First-principles data

## tetragonal Pd₄CuGaAs (P4/mmm, No. 123), neutral vacant gallium site, pure-element reservoirs, 28-atom supercell
PET-MAD-S 1.6 (machine-learned potential) results
defect formation energy: 2.45 eV

## orthorhombic Pd₇SnP₂ (Fmmm, No. 69), (110) slab, 5.9 Å slab
BEEF-vdW results
electron work function: 4.74 eV

## 4Hb-tantalum disulfide, selenium at the sulfur position (site 1 of 2), site fraction 1/24
r²SCAN+D3(BJ) results
DOS within ~0.4 eV of E_F: 0.505 states/eV per atom

## tetragonal CrFe₅Al₄ (P4/mmm, No. 123)
PET-OMat-S (machine-learned potential) results
remark: without LO-TO splitting
highest optical phonon frequency at Γ: 370 1/cm

## orthorhombic Ni₇Li₃Cu₂ (Pmm2, No. 25)
DFT (PBEsol) results
magnetization M: 0.20 μB/atom

## triclinic Cs₄FeO₃ (P1̄, No. 2), neutral vacant oxygen site (7-fold site), pure-element reservoirs, 32-atom supercell
r2SCAN meta-GGA results
defect formation energy: 4.99 eV

## MnCoTe2 (P-4m2), sheet, 1 layer
rVV10 results
calculated energy band gap: 0.00 eV

## tetragonal BeZn₃Te₄ (P4̄m2, No. 115), bromine at the tellurium position (next to 2 Be and 2 Zn), site fraction 1/16
r2SCAN meta-GGA results
energy of substitution: 1.40 eV

## cubic HfPd₃ (Pm3̄m, No. 221)
DFT-LDA results
remark: doubtful: the average over energy may be far from the value at the Fermi level itself, and can even change the other way
DOS within ~0.4 eV of E_F: 0.650 states/eV per atom

## orthorhombic Cs₂TlSb (Imm2, No. 44), (100) slab, 6.9 Å slab
r2SCAN meta-GGA results
average nearest-neighbour interatomic distance: 3.354 Å
slab thickness d between the centres of the outermost atoms: 6.917 Å
shortest interatomic distance: 2.704 Å

## tetragonal RbMgSb (P4/nmm, No. 129)
r²SCAN+D3(BJ) results
remark: doubtful: it includes the strain energy of another functional's geometry
formation energy per atom: -0.73 eV per atom

## monoclinic GeIn₂Te₄ (C2/m, No. 12)
DFT-LDA results
DOS within ~0.4 eV of E_F: 0.332 states/eV per atom

## SrNiF₄, (010) film, ~7 Å thick, indexed on the ordered crystal's axes, outermost F replaced by H
DFT (PBEsol) results
distance between the outermost atomic planes: 5.514 Å
distance from a substituted site to the nearest host atom in the film: 1.560 Å

## NiBiTe (P3m1), In substituting for Bi, 1 in 9
r²SCAN+SOC results
remark: doubtful: it includes the strain energy of another functional's geometry
energy of substitution: 0.10 eV

## monoclinic Ag₂CdSiS₃Se (Cm, No. 8), arsenic at the selenium position, site fraction 1/4
HSE06 hybrid DFT results
remark: doubtful
calculated largest gap near E_F: 0.900 eV

## rhombohedral BaVF₆ (R3̄, No. 148), (112̄0) slab, 3.7 Å slab
r2SCAN meta-GGA results
E_vac − E_CBM: 5.34 eV

## tetragonal Zn₃Al (I4/mmm, No. 139), germanium at the aluminum position, site fraction 1/8
r2SCAN meta-GGA results
DOS within ~0.4 eV of E_F: 0.302 states/eV per atom

## hexagonal V₄AlC₂P (P6̄m2, No. 187), (112̄0) slab, 4.4 Å slab
PBEsol+DMFT results
maximum long-time d-shell magnetic moment in the paramagnetic phase: 0.262 Bohr magnetons
max. instantaneous d moment: 1.819 Bohr magnetons
ratio of the quasiparticle effective mass to the band mass: 1.225

## orthorhombic GaAlAsSb (Pmc2₁, No. 26), (010) slab, 7.2 Å slab
DFT (PBEsol) results
E_surf: 0.49 J/m²

## tetragonal NbPt₂ (I4/mmm, No. 139), (110) slab, 9.6 Å slab
DFT (PBEsol) results
E_surf: 1.94 J/m²

## Ca2PtP (Amm2)
MS-B86bl results
DOS within ~0.2 eV of E_F: 0.579 states/eV per atom
average v_F: 3.023 10⁵ m/s

## monoclinic Ga₃Al₂As₃Sb₂ (Cm, No. 8), (010) slab, 4.1 Å slab
r2SCAN meta-GGA results
E_surf: 0.54 J/m²

## wolframite-type magnesium tungstate (P2/c, No. 13), cobalt at the tungsten position, 25% Co substitution
DD-r²SCANH results
calculated largest gap near E_F: 3.815 eV
calculated HOMO-LUMO gap: 3.815 eV
total magnetic moment per cell: 3 Bohr magnetons
largest atomic spin magnetic moment: 1.091 Bohr magnetons
experimental value: undoped MgWO4 (P2/c): band gap = 4.95 eV (77 K, excitation threshold of thermally stimulated luminescence)

## orthorhombic V₃Ru₅ (Pbam, No. 55), (100) slab, 5.2 Å slab
vdW-DF-C09 results
electron work function: 4.16 eV